Calculated properties

We ran DFT (PBEsol) on CrTi2Si6 (C222, No. 21) and found that its DOS within ~0.2 eV of E_F is 0.360 states/eV per atom.

When AuMg (R-3m, No. 166) is calculated with r2SCAN meta-GGA, the DOS within ~0.4 eV of E_F is 0.266 states/eV per atom.

We ran MACE-MPA-0 (machine-learned potential) on NiPt2Co (110) (Pmmm, No. 47) (4.4-Å-thick slab) and found that its E_surf is 1.73 J/m².

We ran r2SCAN+rVV10 on vacancy-ordered double perovskite cesium chlorostannate (111) (Fm-3m, No. 225) (17.9-Å-thick slab) (remark: doubtful: it includes the strain energy of another functional's geometry) and found that its E_surf is 0.16 J/m².

We ran PET-OMat-S (machine-learned potential) on CoCu3 (Fm-3m) (remark: without LO-TO splitting) and found that its maximum zone-center phonon frequency (no LO-TO splitting) is 246 cm-1.

We ran DFT (PBE) on ordered Mg0.4Cd0.2Zn0.4S (11-20) (R3m, No. 160) (3.9-Å-thick slab) and found that its EA is 3.50 eV.

We ran rev-vdW-DF2 on CuSn2O3 (P4/nmm, No. 129) and found that its DOS within ~0.4 eV of E_F is 0.219 states/eV per atom.

We ran PET-OMat-S (machine-learned potential) on W2MoTa2HfC6 (Pm, No. 6) and found that its formation energy is -0.30 eV/atom.

We ran WC on rutile titanium(IV) oxide (100) (7.0-Å-thick slab) and found that its E_surf is 0.99 J/m². Measurements on TiO2 (rutile, P42/mnm) find a mean surface energy of 2.2 J/m² (calorimetry).

We ran PBE0@PBE on rocksalt rubidium bromide (110) (14.5-Å-thick slab) and found that its computed energy band gap is 5.70 eV. As measured, bulk RbBr (rock salt, Fm-3m) has a band gap of 7.2 eV (mostly low-temperature values).

When Zn substituting for Al (9-fold site) in Mn3Ir2Al3 (P-6m2) (8.33% Zn) is calculated with DFT (PBE) (remark: doubtful: the average over energy may be far from the value at the Fermi level itself, and can even change the other way), the spin polarization P close to the Fermi level is -14.50 %.

We ran DFT-LDA on an Al-for-Sn substitution in ordered Sn0.125Si0.375Ge0.5 (P3m1, No. 156) (site fraction 1/4) and found that its ΔE_sub is -0.29 eV.

We ran DFT-LDA on ordered Hf0.5Zr0.5C (110) (P4/mmm, No. 123) (6.9-Å-thick slab) and found that its DOS within ~0.2 eV of E_F is 0.205 states/eV per atom.

When an I-for-S substitution (next to 1 Cd and 3 Hg) in ordered Cd0.5Hg0.5S (R3m, No. 160) (site fraction 1/14) is calculated with PBE+D3(BJ) (remark: doubtful: it includes the strain energy of another functional's geometry), the ΔE_sub is 0.32 eV.

When an O-for-N substitution (next to 1 In and 5 Sc) in ordered Sc0.6In0.2Al0.2N (Cm, No. 8) (site fraction 1/15) is calculated with r2SCAN meta-GGA, the a-axis length is 10.46 Å, the lattice constant b is 3.140 Å, the cell length c is 7.693 Å, the average distance from the impurity site to the 6 nearest atoms is 2.285 Å and the atomic volume change ΔΩ/Ω_0 is -0.169 %.

We ran DFT-LDA on KRb3Cs2Br6 (Cmmm, No. 65) and found that its formation energy is -2.15 eV/atom.

We ran PBE+D3(BJ)+U on the (110) surface of ZnO (F-43m) (4.9 Å film) and found that its ionization potential (IP) is 6.19 eV. When ZnO (P63mc) is measured, the ionisation energy is 7.82 eV (photoemission threshold).

We ran DFT (PBE) on calcium metastannate (CaSnO3) (I4/mcm, No. 140) and found that its volume is 12.9 Å³/atom. Experiment gives CaSnO3 (Pm-3m) a volume of 10.97 Å³/atom (diffraction).

When ordered Na0.5Li0.5GaTe2 (I-4, No. 82) is calculated with DFT (PBE), the volume is 33.3 Å³/atom.

We ran PET-OMat-S (machine-learned potential) on Fe2Mn (0001) (P-3m1, No. 164) (7.1-Å-thick slab) and found that its E_surf is 2.79 J/m².

When the (001) face of elemental manganese (Mn) (Fm-3m, No. 225) (10.5-Å-thick slab) is calculated with PET-OMat-S (machine-learned potential), the E_surf is 2.52 J/m².

When the (110) face of elemental tantalum (Ta) (Im-3m, No. 229) (11.6-Å-thick slab) is calculated with DFT (PBEsol), the DOS within ~0.2 eV of E_F is 1.348 states/eV per atom.

When Ni2Fe5 (C2/m, No. 12) is calculated with EAM (force field), the volume is 11.5 Å³/atom.

When the (100) surface of LuNi2B2C (I4/mmm) (6.9 Å film) is calculated with DFT (PBEsol), the E_vac − E_F is 4.37 eV.

We ran SevenNet-l3i5 (machine-learned potential) on a neutral vacancy on the Pb sublattice in orthorhombic perovskite barium lead oxide (30-atom cell, chemical potentials of the pure elements) and found that its defect formation energy is 6.60 eV.

When ferroelectric lithium metatantalate (11-20) (10.4-Å-thick slab) is calculated with DFT (PBE), the EA is 3.12 eV.

We ran r2SCAN meta-GGA on a Ga-for-Al substitution (next to 9 Al and 2 Ru) in Al12CuRu (Amm2, No. 38) (site fraction 1/48) (remark: doubtful: the k-mesh, or the interpolation on it, may be too coarse) and found that its a-axis length is 8.836 Å, its lattice constant b is 7.545 Å and its cell length c is 6.519 Å.

We ran PBE+D3(BJ) on niobium(IV) selenide (NbSe2) (R-3m, No. 166) and found that its volume is 21.2 Å³/atom. Experiment gives NbSe2 (P-6m2) a volume of 22.24 Å³/atom (diffraction).

We ran DFT (PBE) on a Zn-for-In substitution in ordered In0.5Al0.5GaO3 (R3, No. 146) (site fraction 1/4) and found that its a-axis length is 5.108 Å, its cell length c is 13.76 Å, its average distance from the impurity site to the 6 nearest atoms is 2.166 Å and its atomic volume change ΔΩ/Ω_0 is -1.047 %.

We ran MACE-MPA-0 (machine-learned potential) on ZnMg2 (C2/c, No. 15) and found that its volume is 19.7 Å³/atom.

When the (100) surface of GdRuPdSi2 (I-4m2) (6.1 Å film) is calculated with SevenNet-l3i5 (machine-learned potential), the E_surf is 1.45 J/m².

We ran MACE-MPA-0 (machine-learned potential) on YGaAl2O6 (R3) and found that its volume is 10.3 Å³/atom.